DFT results

| Crystal | Symmetry | Case | Theory | Remark | Result | measured |
|---|---|---|---|---|---|---|
| GeIn2Te4 | - | V_Te^{×} (6-fold site) in a sheet, 28-atom cell | DFT (r2SCAN) | - | DOS within ~0.4 eV of EF 0.240 states/eV per atom | - |
| ordered MgSe0.4Te0.6 | C2/m | (100) surface, 4.6 Å film | DFT (PBE) | - | ionisation energy 5.33 eV | - |
| GaAlNAs | P3m1 | (11-20) surface, 7.1 Å film | DFT (LDA) | doubtful: it includes the strain energy of another functional's geometry | surface energy per unit area 0.33 J m-2 | - |
| InGaNAs | P3m1 | (11-20) surface, 7.4 Å film | DFT (PBE) | - | ionisation energy 4.70 eV | - |
| GaSb | - | (110)-oriented film, about 9 Å thick, with As for the outermost Sb | PBEsol+D3 | - | ionisation energy 4.65 eV | - |
| TaN | P-62m | - | DFT (PBEsol) | - | unit cell dimension a 5.184 Å; c-axis length 2.898 Å; density 14.40 g/cm^3; average distance from each atom to its closest neighbor 2.078 Å; minimum nearest-neighbour distance 2.039 Å | a = 5.191, c = 2.906 Å (ε, hexagonal), density 14.3 g/cm³ (ε, hexagonal) |
| Pb6SiO8 | P6_3mc | Li_i^{×}, 30-atom cell | DFT (PBEsol) | - | maximum host-atom displacement 0.398 Å | - |
| MgZn2S2Se | P3m1 | P_Se, under +1.5% of biaxial strain in the (0001) plane (on the ordered crystal's own axes), 1 in 4 | DFT (PBE) | - | unit cell dimension a 4.040 Å; c-axis length 9.643 Å; ⟨d⟩ from the doped site to its 4 NNs 2.370 Å; relative variation of the volume per atom -0.014 % | - |
| Heusler LiAg2Sn | - | Rh_Ag, 1 in 16 | DFT (PBE) | - | DOS within ~0.4 eV of EF 0.277 states/eV per atom | - |
| PdNi | C2/m | (001) surface, 17.3 Å film | DFT (PBEsol) | - | surface energy per unit area 2.10 J m-2 | - |
| Hf3ZrSe8 | P2/m | sheet, 2 layers | hybrid DFT (HSE06) | - | calculated minimum vertical band gap 1.055 eV | - |
| ZrGa3 | I4/mmm | - | r2SCAN+rVV10 | doubtful: it includes the strain energy of another functional's geometry | formation energy from the elements -0.54 eV per atom | - |
| TaWSe4 | P-6m2 | neutral Ta vacancy, 24-atom cell, from the pure elements | SevenNet-l3i5 (machine-learned potential) | doubtful: it includes the strain energy of another functional's geometry | formation energy 3.41 eV | - |
| wurtzite GaN | P63mc | (10-10) surface, 5.6 Å film | PBE+D4 | doubtful: it includes the strain energy of another functional's geometry | surface energy per unit area 1.86 J m-2 | - |
| Mg2ZnO3 | P2_1/m | - | DFT (LDA) | - | calculated largest eigenvalue gap in the neighborhood of the Fermi level 3.320 eV; calculated gap between the highest occupied and lowest unoccupied levels 3.320 eV | - |
| ordered Hg0.5Zn0.5Te | P3m1 | O_i^{×}, 36-atom cell, from the pure elements | PBE+D3(BJ) | doubtful: it includes the strain energy of another functional's geometry | formation energy -0.56 eV | - |
| Ni2In3 | P-3m1 | (0001) surface, 15.8 Å film | DFT (PBEsol) | - | surface energy per unit area 1.23 J m-2 | - |
| ordered AlSb0.75As0.25 | P-43m | - | SevenNet-0 (machine-learned potential) | - | incompressibility 53 GPa | - |
| ordered Zr0.25Hf0.75O2 | P-4m2 | Nb_Hf (site 1 of 2), 1 in 6 | DFT (PBE) | doubtful: the moment doesn't fit the electron count, so bands are partly filled on this k-mesh | calculated largest eigenvalue gap in the neighborhood of the Fermi level 3.420 eV; calculated gap between the highest occupied and lowest unoccupied levels 0.000 eV | - |
| ScNbO4 | Pmc2_1 | - | optB86b-vdW | - | calculated largest eigenvalue gap in the neighborhood of the Fermi level 3.122 eV; calculated gap between the highest occupied and lowest unoccupied levels 3.122 eV | ScNbO4 (monoclinic wolframite-type, P2/c): band gap 4.8 eV (powder, UV-vis diffuse reflectance) |
| Cu2Sb | P4/nmm | neutral Sb vacancy, 24-atom cell | DFT (PBEsol) | - | DOS within ~0.4 eV of EF 0.311 states/eV per atom | - |
| MgO | - | (110) surface, 4.5 Å film | HSE03 | - | calculated E_gap 2.33 eV | bulk MgO (Fm-3m): band gap 7.6 eV |
| Ga3AlAs2Sb2 | P3m1 | - | SevenNet-0+D3(BJ) (machine-learned potential) | - | formation energy from the elements -0.20 eV per atom | - |
| TiSi | Cmmm | (100) surface, 5.4 Å film | DFT (PBE) | - | work function φ 4.00 eV | - |